Calculated properties

Task: estimate the HSE12 result for CdTi in P-6m2.
Answer: computed electronic band gap 0.00 eV

Task: estimate the PBEsol result for ScZrN in P-6m2 ((11-20) biaxial strain, ε = -0.75%).
Answer: average DOS within approximately ±0.2 eV of the Fermi level 0.360 states/eV per atom, strain-induced change in total energy 1.496 meV atom⁻¹ and mean in-plane stress σ_∥ (positive = tensile) -2.122 GPa

Task: estimate the PBEsol result for BaSrNb2O6 in Fm-3m.
Answer: cell volume per atom 13.3 Å^3/atom

Task: estimate the HSEsol result for SrAgZn in Imm2.
Answer: computed electronic band gap 0.00 eV

Q: What does SCAN give for Heusler MnCo2Si in Fm-3m ((110) biaxial strain, ε = +1.5%)?
A: The average DOS within approximately ±0.2 eV of the Fermi level is 0.290 states/eV per atom, the mean Fermi velocity ⟨v_F⟩ is 5.467 10⁵ m/s, the spin polarization P close to the Fermi level is 97.25 % and the highest spin moment of any atom is 3.161 μB.
As measured, unstrained MnCo2Si (L21, Fm-3m) has an ordered moment of 3.6 μB (for Mn).

Task: estimate the PET-OMat-S (machine-learned potential) result for AuAlSiSe4 in I-4.
Answer: stiffness matrix element C44 26.30 GPa, Poisson's ratio (Hill) 0.291, aggregate compressional wave velocity V_P 3.277 km s⁻¹, polycrystalline transverse sound velocity 1.779 km s⁻¹ and θ_D from the mean sound velocity 202.2 K

Q: What does r2SCAN give for chalcopyrite LiInS2 (remark: without LO-TO splitting)?
A: The ω_max(Γ) is 373 cm⁻¹.
In experiments on LiInS2 (Pna21), the highest zone-centre phonon is 400.4 cm⁻¹ (single crystal, polarized infrared reflectivity fit).

Q: What does r2SCAN give for AlB2-type HfB2?
A: The electron-phonon resistivity at 300 K is 5.0 μΩ cm.
Experiment gives it a resistivity of 11 μΩ cm.

Q: What does MS1 give for Ba2Sr2Li3AgAs4 in Imm2 (remark: doubtful)?
A: The CBM effective mass is 0.37 m₀.

Task: estimate the HSE06 result for Mg2PbSnS4 in P2/m.
Answer: computed electronic band gap 1.10 eV

Q: What does r2SCAN give for TiAg2Sb in P4/mmm (with the lattice vectors of TiCu2Sb)?
A: The electron-phonon resistivity at 300 K is 10.7 μΩ cm.

Q: What does LDA give for B1 HfN?
A: The computed electronic band gap is 0.00 eV.
Experiment gives HfN (Fm-3m) a band gap of 0 eV (a metal, no gap).